DFT results

| Formula | Space group | System | lab value | Functional | Remark | Result |
|---|---|---|---|---|---|---|
| rhombohedral AgNO3 | #167 | - | AgNO3 (Pbca): volume = 12.97 Å³/atom (diffraction) | DFT-PBE | - | volume 14.0 Å3/atom |
| tetragonal CoCu2Al | #123 | - | - | DFT-PBE | doubtful | D(E) averaged from about 0.2 eV below to about 0.2 eV above EF 0.488 states/eV per atom |
| cubic Mg3PbSe4 | #215 | constrained to the Mg3HgSe4 lattice | - | mBJ | - | calculated Eg (direct) 2.465 eV |
| cubic RhCuAl | #216 | - | - | DFT (LDA) | - | ΔHf -0.10 eV per atom |
| trigonal HfTiCN | #156 | - | - | WC | - | calculated E_gap 0.00 eV |
| orthorhombic TiAl3 | #65 | - | TiAl3 (I4/mmm): density = 3.4 g/cm³ | DFT-PBEsol | - | volumetric mass density 3.364 g/cm³; mean nearest-neighbour distance 2.730 Å; a 5.460 Å; b-axis lattice constant 8.197 Å; unit-cell parameter c 2.841 Å; average Ti-site bond length (12 nearest neighbors) 2.824 Å |
| cubic ZnSe | #216 | constrained to the ZnS lattice | unstrained ZnSe (wurtzite, P63mc): band gap = 2.83 eV | DFT-PBEsol | - | calculated Eg (direct) 1.876 eV |
| tetragonal W2RuAl5 | #123 | - | - | DFT-r2SCAN | - | a 3.797 Å; unit-cell parameter c 8.200 Å; volumetric mass density 8.479 g/cm³; mean nearest-neighbour distance 2.685 Å |
| rhombohedral Al3S2 | #155 | - | - | DFT-PBEsol | - | volumetric mass density 2.005 g/cm³; mean nearest-neighbour distance 2.367 Å; a 7.452 Å; unit-cell parameter c 7.495 Å; average Al-site bond length (8 nearest neighbors) 3.085 Å |
| hexagonal NbMoAlC | #187 | - | - | DFT-r2SCAN | - | elastic constant C33 319.1 GPa; elastic constant C44 151.0 GPa; νH 0.232; speed of sound (longitudinal, polycrystalline) 7.277 km/s; S-wave velocity of the polycrystalline material 4.296 km/s; Debye temperature from elastic wave velocities 589.5 K |
| cubic ordered Ba0.25Ca0.75S | #221 | - | - | AM05 | - | calculated E_gap 2.03 eV |
| InGaN2 | P-4m2 | -1.2% uniaxial strain along [001] | - | PBEsol on HSE06 bands + SOC | - | electron mobility (directional average, 300 K) 2803 cm² V⁻¹ s⁻¹; longitudinal electron mobility (parallel to stress, 300 K) 2636 cm² V⁻¹ s⁻¹; mean electron mobility transverse to the applied stress at 300 K 2886 cm² V⁻¹ s⁻¹; p-type carrier mobility at 300 K (orientational average) 117.3 cm² V⁻¹ s⁻¹; hole mobility along the stress direction at 300 K 101.9 cm² V⁻¹ s⁻¹; mean transverse hole mobility μh (⊥ loading axis, T = 300 K) 125.0 cm² V⁻¹ s⁻¹ |